Computed values

| compound | space group | case | functional | remark | top zone-centre optical mode [cm⁻¹] | measured |
|---|---|---|---|---|---|---|
| Ti₅HfCN₅ | Cm | - | PET-MAD-S 1.6 (machine-learned potential) | without LO-TO splitting | 686 | - |
| Sb₂SeTe₂ | - | atomically thin sheet, under an in-plane biaxial strain of +2.4% | PET-MAD-S 1.6 (machine-learned potential) | without LO-TO splitting | 188 | - |
| Ta2As3P | Cm | +2% uniaxial strain along [001] | DFT-PBEsol | without LO-TO splitting | 341 | - |
| SnPtS₂Se₂ | P2/m | - | rev-vdW-DF2 | without LO-TO splitting | 298 | - |
| Ti₃AlN | Pm3̄m | ε_[110] = +2%, uniaxial | DFT-PBEsol | without LO-TO splitting | 675 | - |
| cubic vanadium mononitride | - | - | SevenNet-l3i5 (machine-learned potential) | without LO-TO splitting | 111 | - |
| rhombohedral potassium niobium oxide | - | under uniaxial strain of -2.4% in the [112̄0] direction, other dimensions fixed | DFT-PBE | without LO-TO splitting | 589 | unstrained KNbO3 (R3m): highest zone-centre phonon = 600 cm⁻¹ (A1(TO) frequency) |
| ordered HgS₀.₅Se₀.₅ | P3m1 | - | DFT-PBEsol | without LO-TO splitting | 244 | - |
| ordered NiSi₀.₇₅Ge₀.₂₅ | Pm | - | GFN1-xTB (tight binding) | doubtful: it relaxed to a cell whose proportions differ from the given one's by over 8%; without LO-TO splitting | 295 | - |
| LiIn₃ | Pm3̄m | - | DFT-PBEsol | without LO-TO splitting | 226 | - |
| barium iron tantalate | P4/mmm | - | PET-OMat-S (machine-learned potential) | without LO-TO splitting | 690 | - |
| Ni₂CuSn | Amm2 | - | PET-OMat-S (machine-learned potential) | without LO-TO splitting | 243 | - |
| Ag₃Au₅ | I4/mmm | - | EAM (force field) | without LO-TO splitting | 171 | - |
| CdSnO3 | R32 | - | SevenNet-l3i5+D3(BJ) (machine-learned potential) | without LO-TO splitting | 611 | - |
| ordered Ga₁.₅Al₀.₅NP | Cmm2 | (001) in-plane biaxial strain of +1.2% | MACE-MPA-0 (machine-learned potential) | without LO-TO splitting | 439 | - |
| Pb2HfTiO6 | P4mm | - | SevenNet-0 (machine-learned potential) | without LO-TO splitting | 737 | - |